How well do first-principles methods describe K2S2O7 (C2/c)?

Density
- calculated, r²SCAN+rVV10: 2.67 g/cm³
- calculated, r2SCAN: 2.58 g/cm³
- measured: 2.512 g/cm³ (298 K)

Volume
- calculated, r²SCAN+rVV10: 14.36 Å³/atom
- calculated, r2SCAN: 14.87 Å³/atom
- measured: 14.95 Å³/atom (diffraction)

Formation energy
- calculated, r²SCAN+rVV10: -1.856 eV/atom
- calculated, r2SCAN: -1.808 eV/atom
- measured: -1986.6 kJ/mol, or -1.8718 eV/atom (formation enthalpy, 298 K)
- measured: -1984.5 kJ/mol, or -1.8698 eV/atom (formation enthalpy, monoclinic, 298 K)
- measured: -475.4 kcal/mol, or -1.874 eV/atom (formation enthalpy)
- measured: -474.2 kcal/mol, or -1.869 eV/atom (formation enthalpy)